Simulation summary

- ScTaInC in P-6m2, P-6m2 order with 33% unlike pairs: SCAN density of states within about 0.4 eV of the Fermi level 0.324 states/eV per atom
- Ni$_{8}$GeSi$_{7}$ in Pm, No. 6, (100) in-plane biaxial strain of -1.5%: LDA density of states within about 0.4 eV of the Fermi level 0.270 states/eV per atom
- Mg$_{2}$Cu in Fddd, No. 70, -1% strain applied along the [010] axis: PBEsol density of states within about 0.4 eV of the Fermi level 0.329 states/eV per atom, energy relative to the unstrained cell 0.509 meV/atom, uniaxial stress, positive in tension -0.872 GPa
- TaNb$_{4}$CrN$_{6}$ in P3m1, No. 156, +1.6% strain applied along the [11-20] axis: MS2 density of states within about 0.4 eV of the Fermi level 0.284 states/eV per atom
- LiInIr4O8 in F-43m: PBE density of states within about 0.4 eV of the Fermi level 0.317 states/eV per atom
- GaIn$_{2}$Sb$_{3}$ in Cmcm, No. 63: PBEsol density of states within about 0.4 eV of the Fermi level 0.546 states/eV per atom
- CoNi$_{4}$Si$_{10}$ in R-3m, No. 166, under 3 GPa pressure: PBEsol density of states within about 0.4 eV of the Fermi level 0.221 states/eV per atom
- BaPb$_{3}$ in R-3m, No. 166: revTPSS density of states within about 0.4 eV of the Fermi level 0.514 states/eV per atom
- AgCuIn in Cm, +3% biaxial strain in the (001) plane, other dimensions held: r²SCAN density of states within about 0.4 eV of the Fermi level 0.244 states/eV per atom, energy relative to the unstrained cell 17.71 meV/atom, mean in-plane stress, positive in tension 5.122 GPa
- ScRh$_{6}$C$_{2}$Se$_{2}$ in Pm, No. 6: BLYP density of states within about 0.4 eV of the Fermi level 0.717 states/eV per atom
- WTiO4 in Pmn21, at 2 GPa: vdW-DF-cx density of states within about 0.4 eV of the Fermi level 0.414 states/eV per atom
- Hf2SSe2Te in P3m1, P3m1 order with 10% unlike pairs: PBE+D3(BJ) density of states within about 0.4 eV of the Fermi level 0.181 states/eV per atom, energy relative to the P3m1 order with 20% unlike pairs -3.011 meV/atom
- WMoN$_{2}$ in Cc, No. 9: PBE density of states within about 0.4 eV of the Fermi level 0.389 states/eV per atom
- Sr$_{3}$CrN$_{3}$ in P6$_{3}$/m, No. 176, +2% strain applied along the [0001] axis: PBE density of states within about 0.4 eV of the Fermi level 0.281 states/eV per atom, energy relative to the unstrained cell 1.935 meV/atom, uniaxial stress, positive in tension 1.582 GPa
- Nb$_{2}$Mo$_{2}$S$_{5}$Se$_{3}$ in P3m1, No. 156, (0001) in-plane biaxial strain of +1.6%: r2SCAN+D3(BJ) (remark: doubtful) density of states within about 0.4 eV of the Fermi level 0.365 states/eV per atom
- FePO4 in Cmcm: PBEsol density of states within about 0.4 eV of the Fermi level 0.276 states/eV per atom, spin polarisation near the Fermi level -19.26 %, largest spin moment on one atom 3.897 μB, energy relative to the P3121 structure 21.74 meV/atom; vs measured: FePO4 (Pnma): ordered moment 4.15 μB (for Fe, at 2 K, by neutron diffraction, on a powder)
- HfTi2VO8 in P2: LDA (remark: doubtful) density of states within about 0.4 eV of the Fermi level 0.276 states/eV per atom, spin polarisation near the Fermi level 78.93 %
- MgZr11Si8 in P4/m, on the lattice of MgTi11Si8: optB88-vdW density of states within about 0.4 eV of the Fermi level 0.501 states/eV per atom
- NbTi$_{3}$O$_{8}$ in C2/m, No. 12: LAK (remark: doubtful) density of states within about 0.4 eV of the Fermi level 0.350 states/eV per atom
- HfTiVN$_{3}$ in P-3m1, No. 164, P-3m1 configuration, 33% heteroatomic pairs: PBE density of states within about 0.4 eV of the Fermi level 0.519 states/eV per atom
- Sc$_{5}$Al$_{2}$As$_{7}$ in C2/m, No. 12: PBE density of states within about 0.4 eV of the Fermi level 0.198 states/eV per atom
- cementite (Fe3C) in Pnma: r²SCAN density of states within about 0.4 eV of the Fermi level 0.585 states/eV per atom, spin polarisation near the Fermi level -40.36 %, largest spin moment on one atom 2.525 μB
- Ba$_{2}$LaRu$_{3}$O$_{9}$ in P-3m1, No. 164: revPBE density of states within about 0.4 eV of the Fermi level 0.568 states/eV per atom, spin polarisation near the Fermi level -21.83 %, largest spin moment on one atom 0.967 μB
- WMoGe$_{2}$Si$_{2}$ in Amm2, No. 38: PBE density of states within about 0.4 eV of the Fermi level 0.195 states/eV per atom
- HfZr2NbO8 in I-4: PBE (remark: doubtful) density of states within about 0.4 eV of the Fermi level 0.328 states/eV per atom
- RuCo$_{3}$NiSi$_{10}$ in Imm2, No. 44: LAK density of states within about 0.4 eV of the Fermi level 0.329 states/eV per atom
- H$_{2}$MnFeO$_{4}$ in Pmc2$_{1}$, No. 26, under 2 GPa pressure: PBEsol density of states within about 0.4 eV of the Fermi level 0.411 states/eV per atom, spin polarisation near the Fermi level -39.99 %, largest spin moment on one atom 3.444 μB
- HfW$_{3}$O$_{8}$ in Immm, No. 71, cell parameters taken from HfTi$_{3}$O$_{8}$: PBE density of states within about 0.4 eV of the Fermi level 0.367 states/eV per atom
- La$_{2}$PtIn$_{5}$Ga$_{5}$ in I-4m2, No. 119: r²SCAN density of states within about 0.4 eV of the Fermi level 0.283 states/eV per atom
- W$_{2}$Sn$_{3}$S$_{5}$Se$_{5}$ in P3m1, No. 156: r2SCAN+rVV10 density of states within about 0.4 eV of the Fermi level 0.262 states/eV per atom
- TaW3S7Se in P3m1, +1.5% biaxial strain in the (0001) plane: PBE+D3(BJ) density of states within about 0.4 eV of the Fermi level 0.177 states/eV per atom, energy relative to the unstrained cell 6.704 meV/atom, mean in-plane stress, positive in tension 4.012 GPa
- AgCu$_{2}$Sn in P3m1, No. 156: PBE+D3(BJ) density of states within about 0.4 eV of the Fermi level 0.258 states/eV per atom